Simulation summary

r2SCAN+rVV10 gives Mg3Sb2 (P-3m1) a magnetic moment of 0.00 μB per atom.
GW (G0W0 from HSE06) predicts that La₂SeF₄ (R3̄m, no. 166) (start: HSE06) has a calculated band gap of 5.71 eV.
G0W0 from r2SCAN (with r2SCAN's spin-orbit coupling added) predicts that Ca4Bi2O9 (P-3c1) has a calculated least direct gap by G0W0 with spin-orbit coupling of 3.69 eV and a calculated excess of the least direct gap over the band gap by G0W0 with spin-orbit coupling of 0.07 eV.
r2SCAN+rVV10 predicts that Zr₅Mg₂O₁₂ (P1̄, no. 2) has a formation energy of -3.59 eV per atom.
DFT (r2SCAN) predicts that HgMg₃O₄ (Cm, no. 8) has a calculated band gap of 1.21 eV.
ensemble Monte Carlo (on r2SCAN's valleys corrected by HSE06, with an input set by hand) gives wurtz-stannite MgCu₂SiS₄ (bands: hse06, direction: fastest, kelvin: 300, field: 100, length: 50, height: 0.4) (remark: with an input chosen by hand) a maximum drift velocity of electrons of 1.47 10⁷ cm/s, a field at which electrons reach 90% of their maximum velocity of 45 kV/cm, a field at the electrons' peak velocity of 64 kV/cm, a fall of the electrons' velocity between the field of its maximum and twice that field of 29 %, a drift velocity of electrons at 100 kV/cm of 1.23 10⁷ cm/s and a mean energy of electrons at 100 kV/cm of 0.298 eV.
DFT (r2SCAN) predicts that Ni₄Nb (I4/m, no. 87) has a ratio of the second-greatest to the greatest of the three principal plasma energies of 0.96, a share of sunlight that a flat surface absorbs of 39 %, a transmittance of daylight through a film 10 nm thick of 14 %, a plasmonic quality −ε1/ε2 at 633 nm of 0.00, a reflectance at 633 nm of 59 % and a contrast of the reflectance between polarisations at 633 nm of 1 points.
Measurements on ZnBa2S3 (Pnma) find a band gap of 3.18 eV (powder, optical absorption spectrum). G0W0 with spin-orbit coupling gives ZnBa₂S₃ (Pnma, no. 62) a calculated band gap of 3.50 eV.